{"compound": "Ca16VSi7O32", "space_group": "P1", "method": "HSE", "calculated band-gap energy [eV]": 3.03}
{"compound": "ordered CdTe0.75Se0.25(001) surface", "space_group": "I-42m", "method": "r²SCAN+rVV10", "γ_surf [J/m^2]": 0.47}
{"compound": "Sr2Sc2O5", "space_group": "C2/m", "system": "substitutional copper on the scandium site (Cu_Sc)", "method": "r²SCAN, against HSE06's band edges", "depth of the donor charge transition level from the CBM [eV]": 4.59, "acceptor level above the VBM [eV]": 1.67, "depth of the deepest CTL from the closest band edge [eV]": 1.78}
{"compound": "Na2Pd3O4", "space_group": "Immm", "method": "r²SCAN+rVV10", "bulk modulus K [GPa]": 116}
{"compound": "HgInSbTe(01-18) surface", "space_group": "R3m", "method": "r²SCAN+rVV10", "γ_surf [J/m^2]": 0.41}
{"compound": "NiZnAl4(001) surface", "space_group": "I4/mcm", "system": "no spin", "method": "r²SCAN", "γ_surf [J/m^2]": 1.28}
{"compound": "Ag2InBSe4(102) surface", "space_group": "I-4", "method": "r²SCAN", "γ_surf [J/m^2]": 0.32}
{"compound": "La2(CN2)3", "space_group": "C2/c", "method": "r²SCAN", "optical dielectric constant calculated with r2SCAN": 4.51}
{"compound": "Na6BeO4(21-30) surface", "space_group": "P6_3mc", "method": "r²SCAN+rVV10", "γ_surf [J/m^2]": 0.80}
{"compound": "MnFe6Ga6", "space_group": "R-3m", "method": "r²SCAN", "modulus of rigidity [GPa]": 33, "Young's modulus E [GPa]": 90}
{"compound": "K2Dy4Cu4S9", "space_group": "C2/m", "method": "r²SCAN+rVV10", "modulus of rigidity [GPa]": 38, "Young's modulus E [GPa]": 95}
{"compound": "Cu2CdGeTe2S2", "space_group": "Fmm2", "method": "a search for surface states (r²SCAN+rVV10)", "remark": "may differ on a face or cut of like energy; a narrow gap among heavy atoms, without spin-orbit coupling", "calculated combined extension of occupied and unoccupied surface states into the gap [eV]": 0.00, "calculated energy by which filled surface states extend into the bandgap [eV]": 0.00, "calculated extension of empty surface states into the gap from the conduction band edge [eV]": 0.00}
{"compound": "Mn11Ge8(100) surface", "space_group": "Pnma", "method": "r²SCAN", "remark": "on (100), next to Mn", "H2 dissociation barrier starting from the gas-phase molecule at the r2SCAN level [eV]": 0.246, "H2 dissociated-state energy with the fragments next to each other (r2SCAN meta-GGA) [eV]": -0.47, "r2SCAN transition-state energy for H2 dissociation [eV]": 0.25}
{"compound": "Sb(BF4)F4", "space_group": "Cmcm", "method": "DD-r²SCANH with spin-orbit coupling", "DD-r2SCANH minimum direct gap minus fundamental gap [eV]": 0.00}
{"compound": "LiLaPd2", "space_group": "Pmmn", "method": "r²SCAN", "formation enthalpy [eV/atom]": -0.65}
{"compound": "ordered Hf0.5Ti1.5P", "space_group": "I4mm", "method": "r²SCAN", "formation enthalpy [eV/atom]": -1.16}
{"compound": "ordered In0.25Ga0.75Sb", "space_group": "P-43m", "system": "substitutional tungsten on the indium site (W_In)", "method": "the study of a defect in HSE06 (with r²SCAN+rVV10's lattice and size correction)", "HSE06 donor ionization energy [eV]": 0.10, "HSE06 depth of the defect's deepest level from the nearer band edge [eV]": 0.10}
{"compound": "Hf3Co2Au3(20-21) surface", "space_group": "P-62m", "method": "r²SCAN", "γ_surf [J/m^2]": 1.85}
{"compound": "cubic Pb2ScTaO6", "space_group": "Fm-3m", "method": "HSE", "mean atomic volume [Å^3/atom]": 13.4}
{"compound": "Sc3Ga5O12", "space_group": "Ia-3d", "method": "HSE", "optical permittivity ε_opt": 3.90, "min. optical phonon freq. (Γ point) [cm⁻¹]": 83, "wavenumber of the highest vibrational mode at the Brillouin zone center with TO–LO splitting [cm⁻¹]": 804}
{"compound": "SmMgPt", "space_group": "P-62m", "experimental value": "volume 21.82 Å³/atom (diffraction)", "method": "r²SCAN", "mean atomic volume [Å^3/atom]": 21.9}
{"compound": "Hf2Ti3Si4(11-1) surface", "space_group": "P2_1/c", "method": "r²SCAN", "γ_surf [J/m^2]": 2.38}
{"compound": "TcFe4(102) surface", "space_group": "Fmmm", "method": "r²SCAN", "WF [eV]": 3.94}
{"compound": "perite PbBiO2Cl(010) surface", "method": "r²SCAN", "ionisation energy I at the semilocal level [eV]": 6.72, "electron affinity (semilocal DFT) [eV]": 4.16}
{"compound": "Ba16RhZr7O32", "space_group": "P4/mmm", "method": "r²SCAN0", "remark": "the magnetic order is undecided", "largest local moment [μB]": 0.59, "J_s [T]": 0.01}
{"compound": "Er3PdSn3(10-1) surface", "space_group": "C2/m", "method": "r²SCAN", "WF [eV]": 3.53}
{"compound": "CdRh2O4", "space_group": "Pnma", "method": "r²SCAN", "calculated smallest valence-to-conduction band separation at the same k-point [eV]": 0.93}
{"compound": "Pd15P2(11-26) surface", "space_group": "R-3", "method": "r²SCAN", "γ_surf [J/m^2]": 1.52}
{"compound": "NbW", "space_group": "Cmmm", "method": "r²SCAN", "formation enthalpy [eV/atom]": -0.04}
{"compound": "Li5Sr3Cd2", "space_group": "P4/mbm", "method": "r²SCAN+rVV10", "magnetic moment per atom [μ_B/atom]": 0.00}
{"compound": "K2ZnTe2", "space_group": "Ibam", "method": "r²SCAN", "modulus of rigidity [GPa]": 9, "Young's modulus E [GPa]": 24}
{"compound": "ordered In0.125Ga0.875N", "space_group": "F-43m", "method": "r²SCAN", "mean atomic volume [Å^3/atom]": 11.9}